First-principles data

orthorhombic yttrium tantalum iridium antimonide YTaIr₂Sb₂ [Pmn2₁, #31]
functional: r²SCAN
calculated band gap: 1.0 eV

monoclinic indium bismuth vanadium oxide InBiV₂O₈ [P2/c, #13], 2 + 2 superlattice
functional: HSE
median energy of the optical transitions: 7.288 eV

tetragonal zirconium niobium nitride ZrNb₂N [P4/nmm, #129]
functional: r²SCAN
volume: 15 Å³ per atom

full-Heusler MnCo₂Sn
functional: GGA-PBEsol
density of states within about 0.4 eV of the Fermi level: 0.441 states/eV per atom
spin polarisation near the Fermi level: 48.82 %
largest spin moment on one atom: 3.146 μB
experiment: ordered moment = 3.6 μB (L2_1, for Mn)

cubic ordered Mo₃Mg₀.₅Cd₀.₅ [Pm-3, #200], 1 + 1 superlattice
functional: PET-OMat-S (machine-learned potential)
bulk modulus: 180 GPa

Ba2Mg4Au2ZnCd [P4mm], 2 + 2 superlattice
functional: SevenNet-0 (machine-learned potential)
remark: doubtful: it relaxed to a cell whose proportions differ from the given one's by over 8%
volume: 27 Å³ per atom

trigonal lithium ytterbium silver phosphide LiYbAg₂P₂ [P-3m1, #164]
functional: HSE
volume: 18 Å³ per atom

rhombohedral ordered Na₀.₅Li₀.₅TaO₃ [R3, #146], 1 + 1 superlattice
functional: vdW-DF3-opt2
hole mass (harmonic mean over directions): 2.563 m_e

rhombohedral hafnium titanium carbide HfTiC [R-3m, #166], 2 + 2 superlattice
functional: r²SCAN
density: 8.814 g/cm³
mean distance to the nearest neighbour: 2.168 Å
lattice constant a: 6.346 Å
lattice constant c: 30.90 Å
mean distance from Ti to its 3 nearest neighbours: 2.126 Å
mean distance from Hf to its 3 nearest neighbours: 2.244 Å

cubic zirconium aluminum boride Zr₃AlB [Pm-3m, #221]
functional: r²SCAN
density: 5.271 g/cm³
mean distance to the nearest neighbour: 2.497 Å
lattice constant a: 4.612 Å
mean distance from B to its 6 nearest neighbours: 2.306 Å

monoclinic Co₂Cu₂NiAg intermetallic [Cm, #8], 2 + 2 superlattice
functional: vdW-DF-cx
density of states within about 0.4 eV of the Fermi level: 0.893 states/eV per atom
spin polarisation near the Fermi level: -57.53 %
largest spin moment on one atom: 1.622 μB

tetragonal yttrium nickel silicide YNi₂Si₂ [P4/nmm, #129]
functional: HSE
volume: 15 Å³ per atom
experiment: YNi2Si2 (I4/mmm): volume = 14.97 Å³/atom (diffraction)